Simulation summary

| Compound | Symmetry | Case | Theory | Remark | Result | measured |
|---|---|---|---|---|---|---|
| rhombohedral Sc3Rh4Cu | R-3m | - | HSE06 | - | calculated band-gap energy 0.0 eV | - |
| tetragonal lanthanum platinum borocarbide(100) surface | I4/mmm | d_slab = 5.8 Å | r2SCAN+SOC | - | work function φ 4.1 eV | - |
| Hg2STe | I-42d | (110) surface, 6.6 Å film | r²SCAN | - | calculated Eg^dir 1.060 eV | - |
| monoclinic La6PtSe5 | C2/m | neutral vacancy on the Se sublattice (site 3 of 3), cell size N_atoms = 36 | HSE12s | - | density of states within about 0.4 eV of the Fermi energy 0.545 states/eV per atom | - |
| trigonal Zr3Ti3Ge2Si | P31m | neutral vacancy on the Ti sublattice, supercell size: 27 atoms, reference: pure elements | r²SCAN | - | ΔEf 3.2 eV | - |
| TiRh2 | Pnma | (010) surface, 8.2 Å film | LDA | - | work function φ 4.5 eV | - |
| tetragonal TaAsO5(100) surface | P4/n | d_slab = 13.3 Å | SevenNet-l3i5+D3(BJ) (machine-learned potential) | - | surface formation energy 1.2 J/m² | - |
| monoclinic SrPt2In2 | C2/m | - | BLYP | - | density of states within about 0.2 eV of the Fermi energy 0.418 states/eV per atom | - |
| monoclinic Ba4SbI5(010) surface | C2/m | d_slab = 10.1 Å | HSE12 | - | valence band maximum below the vacuum level 4.1 eV | - |
| hexagonal Zr3C2S | P63/mmc | N substituting for C, 1/16 substitution | r²SCAN | - | cell length a 3.408 Å; c-axis length 17.53 Å; mean distance between the dopant and its 6 nearest neighbours 2.341 Å; relative change in mean atomic volume -0.298 % | - |
| BeCN2 | I-42d | (110) surface, 8.1 Å film | LDA | - | valence band maximum below the vacuum level 6.6 eV | - |
| tetragonal Ba2HfSe4(100) surface | I4/mmm | d_slab = 10.2 Å | PET-OMAD-S (machine-learned potential) | - | surface formation energy 0.4 J/m² | - |
| Rb2NbO3F | I4mm | (100) surface, 4.0 Å film | HSE06 | - | calculated Eg^dir 5.065 eV | - |
| Ag5Al7 | P2/m | Sn substituting for Al (next to 7 Ag and 5 Al), 1 in 14 | HSE03 | - | density of states within about 0.4 eV of the Fermi energy 0.296 states/eV per atom | - |
| YZr2Ga | - | slab model of the (110) surface, around 8 Å in thickness, indices relative to the ordered structure's axes | r²SCAN | - | work function φ 3.2 eV | - |
| orthorhombic MgVO3 | Cmcm | Na substituting for Mg, 1/6 substitution | r²SCAN | - | cell length a 5.301 Å; length of lattice vector b 10.20 Å; c-axis length 5.205 Å; mean distance between the dopant and its 5 nearest neighbours 2.232 Å; relative change in mean atomic volume 1.525 % | - |
| hexagonal scandium antimonide | P63/mmc | - | PBEsol | - | density of states within about 0.2 eV of the Fermi energy 0.213 states/eV per atom | - |
| La2PdAs | Cmcm | neutral Pd vacancy, 32-atom cell, from the pure elements | r²SCAN | - | ΔEf 1.8 eV | - |
| monoclinic MgSc5Se6(010) surface | C2/m | d_slab = 17.2 Å | r²SCAN | - | work function φ 3.0 eV | - |
| monoclinic MgTi5N6 | C2/m | - | r²SCAN | - | formation energy per atom -1.8 eV/atom | - |
| Rh2AsSb | P21/c | - | PET-OMat-S (machine-learned potential) | without LO-TO splitting | highest phonon wavenumber at q = 0 (without LO–TO splitting) 228 cm⁻¹ | - |
| trigonal La3GeS2(11-20) surface | P-3m1 | d_slab = 8.5 Å | r²SCAN | - | work function φ 2.8 eV | - |
| L12 PdCu3 | Pm-3m | - | optB88-vdW | - | density of states within about 0.4 eV of the Fermi energy 0.362 states/eV per atom | - |
| monoclinic mercury(II) oxide | C2/c | neutral interstitial H, cell size N_atoms = 36 | rVV10 | - | calculated widest gap in the density of states around EF 0.921 eV; calculated energy of the lowest unoccupied state relative to the highest occupied state 0.000 eV | undoped HgO (Pnma): band gap 2.2 eV (at an unstated temperature) |
| scheelite-type lutetium orthovanadate | I41/a | Ta substituting for Lu, 1/4 substitution | PBEsol+U | - | total spin magnetic moment of the cell 2 μB; maximum local spin moment 0.951 μB | - |
| rhombohedral In7P2As2Sb3 | R3m | - | PET-OMAD-S (machine-learned potential) | - | formation energy per atom -0.1 eV/atom | - |
| cubic LiLuNiGe(110) surface | F-43m | d_slab = 4.3 Å | PBEsol | - | surface formation energy 1.2 J/m² | - |
| CrPd12Bi3 | P4/mmm | neutral Pd-on-Bi antisite (site 2 of 2), 32-atom cell | r²SCAN | - | avg. 1NN radial relaxation around the defect (+ outward, − inward) -0.042 Å; largest host-atom relaxation distance 0.148 Å | - |
| rhombohedral BaMgS2O8 | R-3 | - | PBEsol | - | C13 37.52 GPa; C33 66.09 GPa; C44 39.51 GPa; ν (Hill average) 0.239 | - |
| tetragonal Rb2MnBr4 | I4/mmm | Se substituting for Br (next to 1 Mn), 1/16 substitution | HSE06 | - | total spin magnetic moment of the cell 1 μB; maximum local spin moment 4.629 μB | - |
| monoclinic Mg5P8 | C2/m | Sc substituting for Mg (site 3 of 3), 1/10 substitution | optB88-vdW | doubtful: it includes the strain energy of another functional's geometry | energy of substitution -1.0 eV | - |
| δ′-dititanium nitride | - | Zr substituting for Ti, 1/20 substitution | HSE06 | - | density of states within about 0.4 eV of the Fermi energy 0.306 states/eV per atom | - |